Computed values

## zinc tungstate in #13
rVV10 results
cell parameter a: 4.724 angstrom
lattice parameter b: 5.812 angstrom
unit-cell parameter c: 4.984 angstrom
D_calc: 7.603 g cm⁻³
average nearest-neighbor distance: 1.891 angstrom
∠(a, c) of the conventional cell: 90.53 degrees
lab value: a = 4.698, b = 5.722, c = 4.928 Å (powder XRD, on the paper's own axes), density 7.87 g/cm³